We ran LDA on CsAgBr₂ (R3̄m) (remark: doubtful) and found that its directionally averaged hole effective mass (harmonic mean) is 1.024 m0.
When beta-gallium oxide (+2% biaxial strain in the (001) plane, other dimensions held) is calculated with SevenNet-l3i5 (machine-learned potential), the E(ε) − E(0) is 9.807 meV/atom and the mean in-plane stress σ∥ (positive = tensile) is 6.899 GPa.
We ran HSE06 on CdIn₄P₄Se (R3m) (remark: without LO-TO splitting) and found that its maximum zone-center phonon frequency (no LO-TO splitting) is 331 cm^-1.
We ran DD-r2SCANH on cadmium hafnate (R3c) and found that its computed energy band gap is 4.93 eV.
We ran HSE06 on ordered Mg₀.₅Cd₀.₅Te₀.₅S₀.₅ (Pm) (+1.8% shear strain between [001] and [010]) and found that its average nearest-neighbour interatomic distance is 2.574 Å, its shortest S–X distance (X in the first shell) is 2.458 Å and its maximum first-shell S–neighbour separation r_max is 2.696 Å.
We ran HSE06 on NbW₃Ru₂C₃ (P3m1) and found that its computed energy band gap is 0.00 eV.
We ran vdW-DF-cx on germanium tetrafluoride (I4̄3m) (at 4 GPa) (remark: without LO-TO splitting) and found that its maximum zone-center phonon frequency (no LO-TO splitting) is 708 cm^-1.
When Rb₂HgBr₃Cl (Cm) is calculated with HSE06, the minimum optical phonon frequency ω_min at the Γ point (imaginary modes negative) is -29.43 cm^-1.
When zirconium germanate (I4₁/a) (at 5 GPa) is calculated with PET-OMAD-S (machine-learned potential) (remark: without LO-TO splitting), the maximum zone-center phonon frequency (no LO-TO splitting) is 782 cm^-1. In the lab, ZrGeO4 (I41/a) at ambient pressure shows a highest zone-centre phonon of 802 cm⁻¹ (powder, Raman spectroscopy).
When CdZnGeS₄ (I4̄) is calculated with PBEsol, the ΔEf is -0.57 eV/atom.
When Ru2AuAl3 (Cmmm) is calculated with PBEsol, the ΔEf is -0.65 eV/atom.
We ran PBEsol on IrNiCuAl₃ (P4mm) (remark: without LO-TO splitting) and found that its maximum zone-center phonon frequency (no LO-TO splitting) is 402 cm^-1.
We ran PBEsol on PdCu₂ (C2/m) (+2.4% uniaxial strain along [100], other dimensions held) (remark: without LO-TO splitting) and found that its maximum zone-center phonon frequency (no LO-TO splitting) is 238 cm^-1.
We ran MS2 on Li2CaI4 (C2/m) (remark: doubtful: it includes the strain energy of another functional's geometry) and found that its ΔEf is -1.57 eV/atom.
When L12 Pd₃Sn (Pm3̄m) (-0.75% biaxial strain in the (111) plane) is calculated with r2SCAN, the minimum optical phonon frequency ω_min at the Γ point (imaginary modes negative) is 104.8 cm^-1.
We ran LDA on InGaAl2P4 (I-4) and found that its computed energy band gap is 1.56 eV.
When HfTi₄Mn (C2/m) is calculated with MACE-MPA-0 (machine-learned potential) (remark: without LO-TO splitting), the maximum zone-center phonon frequency (no LO-TO splitting) is 221 cm^-1.
We ran LDA on Tl₂SCl₄IBr (I4mm) and found that its directionally averaged hole effective mass (harmonic mean) is 0.556 m0.
When CdI2-type vanadium diiodide (-1.5% uniaxial strain along [1-100]) is calculated with rVV10 (remark: without LO-TO splitting), the maximum zone-center phonon frequency (no LO-TO splitting) is 191 cm^-1.
When fcc calcium (Fm3̄m) is calculated with r2SCAN, the K0 is 18 GPa. Experiment gives it a bulk modulus of 18.4 GPa (0 K).
We ran GFN1-xTB (tight binding) on beta-tungsten (+1% uniaxial strain along [110]) (remark: without LO-TO splitting) and found that its maximum zone-center phonon frequency (no LO-TO splitting) is 376 cm^-1.
We ran PET-MAD-S 1.6 (machine-learned potential) on CaAg₄P₂ (Cmmm) (-0.8% biaxial strain in the (001) plane) and found that its minimum optical phonon frequency ω_min at the Γ point (imaginary modes negative) is 71.74 cm^-1.
When Sc₄SnB₂Se (P6̄m2) is calculated with HISS, the computed energy band gap is 0.00 eV.
We ran PBEsol on ordered In₀.₂Sc₀.₂Al₀.₆N (R3m) (+2.4% uniaxial strain along [0001]) (remark: without LO-TO splitting) and found that its maximum zone-center phonon frequency (no LO-TO splitting) is 780 cm^-1.